1. TaCo2Al [Fm-3m], -0.75% uniaxial strain along [110]: GGA-PBEsol electronic DOS in a window of about ±0.2 eV centered on the Fermi energy 0.445 states/eV per atom, average vF 2.889 10⁵ m/s, spin polarization P close to the Fermi level 15.48 %, maximum atom-resolved spin moment 0.990 μ_B, energy difference ΔE with respect to the unstrained lattice 0.689 meV atom⁻¹, uniaxial stress σ (positive in tension) -2.177 GPa [expt.: unstrained TaCo2Al (Fm-3m): ordered moment 0.75 μB (for Co)]
2. WC-type HfS, (11-20)-plane biaxial strain: +1.2%: mBEEF electronic DOS in a window of about ±0.2 eV centered on the Fermi energy 0.061 states/eV per atom, energy difference ΔE with respect to the unstrained lattice 4.189 meV atom⁻¹, average in-plane stress (tensile positive) 3.530 GPa
3. Ga2Ir2Sc [I4/mmm]: r²SCAN electronic DOS in a window of about ±0.2 eV centered on the Fermi energy 0.447 states/eV per atom, GH 39.50 GPa, Hill-averaged Young's modulus 109.4 GPa, C11 206.5 GPa, C12 138.9 GPa, C13 123.4 GPa
4. Ag5Se [P-62m]: HISS electronic DOS in a window of about ±0.2 eV centered on the Fermi energy 0.173 states/eV per atom
5. V3W2 [I4/mmm]: HSE electronic DOS in a window of about ±0.2 eV centered on the Fermi energy 0.886 states/eV per atom
6. AgAlCu [P-3m1], constrained to the PtCuAl lattice: r2SCAN+SOC electronic DOS in a window of about ±0.2 eV centered on the Fermi energy 0.204 states/eV per atom
7. L12 Ir3Ta: GGA-PBEsol electronic DOS in a window of about ±0.2 eV centered on the Fermi energy 0.359 states/eV per atom, average vF 6.174 10⁵ m/s, Drude plasma energy ħω_p averaged over directions 5.404 eV, orientationally averaged ρλ figure of merit 13.04 10⁻¹⁶ Ω m²
8. NiZnSi [P42/mmc]: AM05 electronic DOS in a window of about ±0.2 eV centered on the Fermi energy 0.477 states/eV per atom
9. CaGa2Li2Sc [P-3m1], (0001)-plane biaxial strain: +3%: HSE electronic DOS in a window of about ±0.2 eV centered on the Fermi energy 0.476 states/eV per atom, energy difference ΔE with respect to the unstrained lattice 13.87 meV atom⁻¹, average in-plane stress (tensile positive) 3.302 GPa
10. B1 HfN: OFR2 electronic DOS in a window of about ±0.2 eV centered on the Fermi energy 0.301 states/eV per atom, average vF 10.96 10⁵ m/s
11. L10 IrTa, uniaxial [100] strain of +1%: PBEsol+SOC electronic DOS in a window of about ±0.2 eV centered on the Fermi energy 0.765 states/eV per atom, average vF 6.024 10⁵ m/s
12. GaNTi2 [R-3m]: BEEF-vdW electronic DOS in a window of about ±0.2 eV centered on the Fermi energy 0.459 states/eV per atom, average vF 3.065 10⁵ m/s, Drude plasma energy ħω_p averaged over directions 3.517 eV, ħω_p,ab 3.501 eV, bare c-axis plasma frequency ωp,c 3.549 eV, orientationally averaged ρλ figure of merit 15.87 10⁻¹⁶ Ω m²